Computed values

With DFT (r2SCAN), we obtain for Sc5HfN5 (C2/m) (at 9 GPa) a volume of 12.0 Å³ per atom.
With PET-OMat-S (machine-learned potential), we obtain for wurtzite ZnS (P63mc) a volume of 20.2 Å³ per atom. In experiments on it, the volume is 19.81 Å³/atom (diffraction).